DFT results

Crystal, Symmetry, Theory, Cell volume per atom [Å³ per atom], experimental value
Cs₄Nb₂₀S₄₁, "R3m, no. 160", r²SCAN+rVV10, 24.9, -
Hg2(S2)(SO4), C2, r²SCAN+rVV10, 16.9, -
CdSb₂, "I4₁22, no. 98", r²SCAN+rVV10, 31.5, -
monoclinic LaBiOS₂, -, r²SCAN, 23.4, -
Ni₃Pt₂Te, "P4/nmm, no. 129", r²SCAN, 16.2, -
AgI, "C2/c, no. 15", HSE06+D3, 30.1, AgI (P6mm): volume = 34.45 Å³/atom (diffraction)
KLa₂AlTa₂O₁₀, "C2/c, no. 15", r²SCAN, 13.8, -
Co₂Ni₃Te, "P6₃/m, no. 176", r²SCAN, 13.6, -
Rh2Mo3O12, Pbcn, r²SCAN+U, 16.2, -
Bi₇Cu₈P₁₆TeSe₄₈, "C2, no. 5", r²SCAN+D4, 25.2, -
NiPt₂, "P6₃/mmc, no. 194", r²SCAN, 14.2, -
TlHf₂S₄, "Pnma, no. 62", r²SCAN, 22.0, -
Co₅ZnAl₄, "P4/mmm, no. 123", r²SCAN, 11.4, -
Li₄HgTeO₆, "C2, no. 5", r²SCAN, 10.4, -
Ga₂Al₄O₉, "P3c1, no. 158", r²SCAN, 8.9, -
LiZn₆Mo₁₆TcO₅₆, "P1, no. 1", r²SCAN, 18.1, -